First-principles data

ZnZrF6 (R-3), +1.6% uniaxial strain along [0001] by DFT (r2SCAN) -> static relative permittivity 6.8
LuBrI$_2$ (P2$_1$/m), +1.5% biaxial strain in the (010) plane, other dimensions held by HSE06+D3(BJ) -> lowest optical phonon frequency at Γ (imaginary shown as negative) 34.78 cm^-1
PdAl$_2$ (P$\bar{6}$2m) by DFT (LDA) -> DOS within ~0.2 eV of E$_F$ 0.324 states/eV per atom
orthorhombic tridymite (SiO2) (C2221), +0.5% biaxial strain in the (001) plane by hybrid DFT (HSE06) -> computed E$_g$^dir 7.379 eV [experimental value: unstrained SiO2 (P42/mnm): optical gap 8.75 eV (single crystal, 290 K, optical absorption threshold)]
NiAl$_2$S$_4$ (C2/m) by BEEF-vdW -> volume per atom 20.4 Å³/atom
YPd (Cmcm), +2.4% uniaxial strain along [010] by HSE03 -> computed band gap 0.00 eV
OsCu$_5$ (Cmmm) by MACE-MPA-0 (machine-learned potential) -> ΔE$_f$ 0.28 eV/atom
CsCa$_2$TaO$_5$ (Immm) by MACE-MPA-0 (machine-learned potential) (remark: without LO-TO splitting) -> ω$_{max}$(Γ) 686 cm^-1